DFT results

TASK run on RbPN2 (Fd-3m) (remark: doubtful) finished: hole conductivity effective mass (directional harmonic mean) = 0.680 m_e
DFT (PBEsol) run on Ti3Zn2NiInAl2 (Amm2) finished: formation enthalpy = -0.34 eV atom⁻¹
DFT (r2SCAN) run on Al7P4Sb2As (P1) finished: orientationally averaged electronic relative permittivity εr,∞ = 8.508, directionally averaged long-wavelength refractive index = 2.917
DFT (PBEsol) run on AgZn2AlSe2S2 (Fmm2) finished: B0 = 70 GPa
DFT (r2SCAN) run on Hf3Si (I4/mmm) finished: theoretical density = 11.96 g/cm³, nearest-neighbor distance averaged over all atoms = 2.924 angstrom, a = 4.135 angstrom, c-axis lattice parameter = 9.155 angstrom, mean distance between the hafnium site and the 12 closest atoms = 3.031 angstrom
DFT (PBEsol) run on WCo4Al3 (I4/mmm), with the lattice vectors of WRu4Al3 finished: net spin moment = 0.38 μ_B/atom
HSE06+D3(BJ) run on ZrTiSnS6 (P3m1), -2% uniaxial strain along [11-20] (remark: without LO-TO splitting) finished: highest Γ-point phonon frequency = 399 cm-1
rVV10 run on α-AuO2F6, under 3 GPa finished: cell volume per atom = 12.0 Å3/atom; vs experimental value: AuO2F6 (P-1) at ambient pressure: volume = 13.06 Å³/atom (diffraction)